orthorhombic TaSbO₅ [Amm2] by MACE-MPA-0 (machine-learned potential) → energy relative to the Pmma order 10.86 meV/atom
trigonal In₆P₅As [P3m1] by SevenNet-0 (machine-learned potential) → elastic constant C44 25.86 GPa
monoclinic MnZnTe₂ [Cm], -0.75% (010) biaxial strain by DFT-PBE → longest distance from Zn to its first shell of neighbours 2.678 Å, strain normal to the (010) plane 0.657 %
tetragonal Ca₂H₂ClBr [P4mm] by optB88-vdW → hole mass (harmonic mean over directions) 0.853 m_e, shear modulus (Hill average) 24.84 GPa, Young's modulus (Hill average) 61.48 GPa, elastic constant C11 92.88 GPa, elastic constant C12 21.91 GPa
Y₂Si₃N₄O₃ melilite by SevenNet-0 (machine-learned potential) → volume 12.1 Å³ per atom
rhombohedral Bi₄Se₃ [R3̄m] by PET-OMat-S (machine-learned potential) → formation energy -0.25 eV per atom
ZrSiO4 [F-43m], at 5 GPa by PBE+SOC (remark: doubtful) → hole mass (harmonic mean over directions) 2.251 m_e
monoclinic ordered Ga₁.₅Al₀.₅O₃ [Cm], ε_[001] = -1.5%, uniaxial by DFT-PBEsol → volume 10.3 Å³ per atom
orthorhombic SnMoO₄F₂ [Pmmm], at a pressure of 2 GPa by DFT (LDA) → density of states within about 0.2 eV of the Fermi level 0.234 states/eV per atom
monoclinic PtAg₃Sn₄ [P2/m] by DFT (LDA) → formation energy -0.10 eV per atom
cubic antimony (Sb) [Pm3̄m] by RPBE → volume 30.6 Å³ per atom; vs measured: volume = 31.55 Å³/atom (diffraction)
ferric chloride (FeCl₃), two-dimensional crystal by DFT-PBE (remark: not the ground state) → ionization energy 7.22 eV